Task: estimate the DFT (r2SCAN) result for TiGe3C4 (P3m1).
Answer: V/N 12 Å³/atom

Q: What does DFT-LDA give for AuH4WNS4 (I-4)?
A: The V/N is 15 Å³/atom.

Q: What does DFT-LDA give for ordered AlP0.5Sb0.5 (R3m) (at 2 GPa)?
A: The V/N is 23 Å³/atom.

Q: What does MACE-MPA-0 (machine-learned potential) give for PdRuNb (P63/mmc)?
A: The V/N is 15 Å³/atom.

Task: estimate the HISS result for NiPtAu8 (P4/m).
Answer: V/N 17 Å³/atom

Task: estimate the DFT (PBEsol) result for Ti2VSi2 (P4/mbm) (-0.5% uniaxial strain along [110]).
Answer: V/N 14 Å³/atom

Q: What does AM05 give for KS (P63/mmc)?
A: The V/N is 31 Å³/atom.

Q: What does PET-OMat-S (machine-learned potential) give for Cs2GeCl5Br (I4mm)?
A: The V/N is 34 Å³/atom.

Q: What does MACE-MPA-0 (machine-learned potential) give for CuRhAg4 (I422)?
A: The V/N is 17 Å³/atom.

Task: estimate the BEEF-vdW result for ordered Mg0.5Zn0.5O (P4/mmm) (-1.5% uniaxial strain along [110]).
Answer: V/N 10 Å³/atom

In the lab, unstrained InN (P63mc) shows a volume of 15.39 Å³/atom (diffraction).
Q: What does hybrid DFT (HSE06) give for rock-salt InN (Fm-3m) (-3% uniaxial strain along [110])?
A: The V/N is 12 Å³/atom.

Experiment gives CeC2 (I4/mmm) a volume of 16.21 Å³/atom (diffraction).
Q: What does SevenNet-0 (machine-learned potential) give for CeC2 (I4/mmm)?
A: The V/N is 15 Å³/atom.

Task: estimate the hybrid DFT (HSE06) result for Ag2BaO2 (I41/amd).
Answer: V/N 19 Å³/atom

Q: What does PET-OMAD-S (machine-learned potential) give for Zn3AuIr2 (P4/mmm)?
A: The V/N is 14 Å³/atom.

Q: What does hybrid DFT (HSE06) give for Al9WMo2 (Fmmm)?
A: The V/N is 15 Å³/atom.

Experimentally, CdRbCl3 (Pnma) has a volume of 26.90 Å³/atom (diffraction).
Task: estimate the DFT (PBEsol) result for CdRbCl3 (P63/mmc).
Answer: V/N 28 Å³/atom

Q: What does DFT (r2SCAN) give for ordered InP0.25As0.5Sb0.25 (I-4)?
A: The V/N is 29 Å³/atom.

When FeAgS2 (I-42d) is measured, the volume is 20.62 Å³/atom (diffraction).
Task: estimate the hybrid DFT (HSE06) result for FeAgS2 (I-4).
Answer: V/N 21 Å³/atom

Q: What does hybrid DFT (HSE06) give for PbK2GeBr6 (R3)?
A: The V/N is 38 Å³/atom.

Q: What does hybrid DFT (HSE06) give for InCs2Sb (Amm2)?
A: The V/N is 50 Å³/atom.

Task: estimate the DFT (r2SCAN) result for Ga2AlBN4 (P-42m).
Answer: V/N 10 Å³/atom

Q: What does BLYP give for Ir4Cu3Ge2 (P-3m1)?
A: The V/N is 14 Å³/atom.

Q: What does DFT (r2SCAN) give for InRb2H5 (I4mm)?
A: The V/N is 20 Å³/atom.

Task: estimate the hybrid DFT (HSE06) result for FeNaO6Cl (P312).
Answer: V/N 11 Å³/atom

Q: What does DFT-LDA give for NbHfSe2Te2 (P-3m1)?
A: The V/N is 24 Å³/atom.

Q: What does DFT (r2SCAN) give for Ag2Mg2Ca (I4/mmm)?
A: The V/N is 23 Å³/atom.

Q: What does DFT (PBEsol) give for Ba2CuAl2 (R-3m)?
A: The V/N is 32 Å³/atom.

Q: What does vdW-DF2 give for Bi2Li2O2SSe (P4mm)?
A: The V/N is 19 Å³/atom.

Task: estimate the SevenNet-l3i5 (machine-learned potential) result for ZnNbHfC (P-3m1).
Answer: V/N 16 Å³/atom

As measured, unstrained SiO2 (C2221) has a volume of 15.08 Å³/atom (diffraction).
Task: estimate the DFT (PBEsol) result for orthorhombic tridymite (SiO2) (C2221) (+1.6% uniaxial strain along [100]).
Answer: V/N 16 Å³/atom

Q: What does r²SCAN+D3(BJ)-ATM+SOC give for MgCaSrPSb (Cmc21)?
A: The V/N is 28 Å³/atom.

Q: What does DFT-LDA give for YLa2O3 (P-3m1)?
A: The V/N is 15 Å³/atom.